{"compound": "CdH₂O₂", "system": "2D sheet", "method": "PBEsol+D3(BJ)", "remark": "without LO-TO splitting", "highest zone-center phonon [cm-1]": 3664}
{"compound": "ordered ScIn₀.₅Ga₀.₅O₃", "space_group": "P3̄m1", "method": "DFT (PBE)", "remark": "without LO-TO splitting", "highest zone-center phonon [cm-1]": 626}
{"compound": "Co₆YCeB₄", "space_group": "P6/mmm", "method": "PET-OMat-S (machine-learned potential)", "remark": "without LO-TO splitting", "highest zone-center phonon [cm-1]": 666}
{"compound": "ScIn3O6", "space_group": "R3", "method": "MACE-MPA-0 (machine-learned potential)", "remark": "without LO-TO splitting", "highest zone-center phonon [cm-1]": 584}
{"compound": "MoHfN₂", "space_group": "P3̄m1", "method": "DFT (PBE)", "remark": "without LO-TO splitting", "highest zone-center phonon [cm-1]": 543}
{"compound": "SnPtS4", "space_group": "P2/m", "system": "at 4 GPa", "method": "PBE+D3(BJ)", "remark": "without LO-TO splitting", "highest zone-center phonon [cm-1]": 348}
{"compound": "SnY₂NiS₆", "space_group": "P6̄m2", "method": "PET-OMat-S (machine-learned potential)", "remark": "without LO-TO splitting", "highest zone-center phonon [cm-1]": 402}
{"compound": "BAlN₂", "space_group": "P3m1", "method": "DFT (PBEsol)", "remark": "without LO-TO splitting", "highest zone-center phonon [cm-1]": 1019}
{"compound": "graphite (C)", "space_group": "P63/mmc", "system": "+1% biaxial strain in the (0001) plane, other dimensions held", "method": "GFN1-xTB (tight binding)", "remark": "without LO-TO splitting", "highest zone-center phonon [cm-1]": 1443, "experiment": "unstrained C (graphite, P63/mmc): highest zone-centre phonon 1588 cm⁻¹ (E2u intralayer mode, IR active, infrared reflectance)"}
{"compound": "GaSb", "method": "r2SCAN+SOC", "remark": "without LO-TO splitting", "highest zone-center phonon [cm-1]": 223, "experiment": "highest zone-centre phonon 225.6 cm⁻¹ (zinc blende, Raman scattering)"}
{"compound": "B20 CoGe", "space_group": "P2₁3", "system": "at 4 GPa", "method": "DFT-LDA", "remark": "without LO-TO splitting", "highest zone-center phonon [cm-1]": 313}
{"compound": "gray selenium (Se)", "system": "+1.6% biaxial strain in the (10-10) plane, other dimensions held", "method": "PET-OMat-S+D3(BJ) (machine-learned potential)", "remark": "without LO-TO splitting", "highest zone-center phonon [cm-1]": 205, "experiment": "unstrained Se (trigonal selenium, P3121): highest zone-centre phonon 237 cm⁻¹ (single crystal, A1, Raman)"}
{"compound": "Mg2PdZn", "space_group": "P4/mmm", "system": "-3% uniaxial strain along [110], other dimensions held", "method": "DFT (PBEsol)", "remark": "without LO-TO splitting", "highest zone-center phonon [cm-1]": 305}
{"compound": "TiSiC2", "space_group": "P3m1", "system": "+1.6% biaxial strain in the (11-20) plane, other dimensions held", "method": "DFT (PBEsol)", "remark": "without LO-TO splitting", "highest zone-center phonon [cm-1]": 698}
{"compound": "In5PAs2Sb2", "space_group": "Cm", "method": "PET-OMat-S (machine-learned potential)", "remark": "without LO-TO splitting", "highest zone-center phonon [cm-1]": 279}
{"compound": "ordered Sn₀.₅Ge₀.₂₅Si₀.₂₅", "space_group": "R3m", "system": "at 1.5 GPa", "method": "GFN1-xTB (tight binding)", "remark": "without LO-TO splitting", "highest zone-center phonon [cm-1]": 400}
{"compound": "ordered Sc₀.₇₅In₀.₂₅N", "space_group": "P4/mmm", "system": "-1% uniaxial strain along [100]", "method": "PET-MAD-S 1.6 (machine-learned potential)", "remark": "without LO-TO splitting", "highest zone-center phonon [cm-1]": 620}
{"compound": "MgGeN₂", "space_group": "R3m", "method": "WC", "remark": "without LO-TO splitting", "highest zone-center phonon [cm-1]": 800}
{"compound": "alpha-GeTe", "system": "-2% biaxial strain in the (0001) plane", "method": "DFT (PBEsol)", "remark": "without LO-TO splitting", "highest zone-center phonon [cm-1]": 129, "experiment": "unstrained GeTe (rhombohedral, R3m): highest zone-centre phonon 122 cm⁻¹ (A1 mode, Raman)"}
{"compound": "ZrSc₂CaO₆", "space_group": "R32", "method": "MACE-MPA-0 (machine-learned potential)", "remark": "without LO-TO splitting", "highest zone-center phonon [cm-1]": 690}
{"compound": "Fe₃Mn₂", "space_group": "C2/m", "method": "MEAM (force field)", "remark": "without LO-TO splitting", "highest zone-center phonon [cm-1]": 263}
{"compound": "InAlPAs", "space_group": "P3m1", "method": "DFT (PBE)", "remark": "without LO-TO splitting", "highest zone-center phonon [cm-1]": 370}
{"compound": "Te₂Ta₂O₉", "space_group": "Fdd2", "method": "MACE-MPA-0 (machine-learned potential)", "remark": "without LO-TO splitting", "highest zone-center phonon [cm-1]": 856}
{"compound": "Ga₂CS", "space_group": "R3m", "system": "-2% uniaxial strain along [0001]", "method": "DFT (PBEsol)", "remark": "without LO-TO splitting", "highest zone-center phonon [cm-1]": 655}